First-principles data

Compound  Space group  System  Method  Calculated band gap [eV]  measured
AuIn$_3$P$_2$Se$_2$  P-4m2  on the lattice of AgIn3P2Se2  PBEsol  0.00  -
KAg2PS4  I-42m  -  PBEsol  1.16  band gap 2.92 eV (powder, optical absorption edge)